crystal, symmetry, system, method, remark, result, expt.
Hf3TaC4, "Pm-3m, cubic", -, MACE-MPA-0 (machine-learned potential), -, VRH shear modulus G 223.3 GPa; Hill-averaged Young's modulus 539.9 GPa; elastic modulus C11 634.4 GPa; elastic modulus C12 147.0 GPa; elastic modulus C44 210.6 GPa; isotropic Poisson ratio (VRH) 0.209, -
In3CuP2Se2, "P-4m2, tetragonal", -, LDA, -, elastic modulus C44 38.02 GPa; isotropic Poisson ratio (VRH) 0.324; longitudinal acoustic velocity (polycrystalline average) 4.461 km s⁻¹; shear sound speed (polycrystalline) 2.276 km s⁻¹; elastic Debye temperature θD 263.3 K, -
InScN2, "Pmmn, orthorhombic", at 4 GPa, r²SCAN, -, lattice constant a 3.240 Å; unit cell dimension b 4.566 Å; c 6.406 Å; ρ 6.580 g/cm^3; mean distance to the closest neighbouring atom 2.244 Å; minimum first-shell distance around N 2.214 Å, -
Zr4GeC2As, "P-6m2, hexagonal", -, HSE03, -, density of electronic states g(E) within roughly 0.2 eV on either side of the Fermi level 0.309 states/eV per atom, -
HfTiMoNi, P4mm, -, r²SCAN, -, mean atomic volume 15.8 Å³/atom, -
SrSbO3, "R-3, rhombohedral", -, SevenNet-l3i5 (machine-learned potential), -, mean atomic volume 14.8 Å³/atom, -
AuTaHf2, "P4/mmm, tetragonal", -, GGA-PBEsol, -, mean atomic volume 19.1 Å³/atom, -
A15 PtCr3, "Pm-3n, cubic", at 3 GPa, HSE06, -, mean atomic volume 12.1 Å³/atom, PtCr3 (Pm-3n) at ambient pressure: volume = 13.08 Å³/atom (diffraction)
ZrNi6Al, P4/mmm, at 16 GPa, LDA, -, density of electronic states g(E) within roughly 0.2 eV on either side of the Fermi level 0.650 states/eV per atom, -
Ta2WO8, Cm, +2.25% biaxial strain in the (001) plane, r²SCAN, -, mean atomic volume 14.3 Å³/atom, -
K4IClBr2, "I-4, tetragonal", -, HSE06, -, calculated Eg^dir 4.980 eV, -
PbIn2CaI5Br, "P1, triclinic", -, HSE06, doubtful, conduction-band effective mass 0.75 m₀, -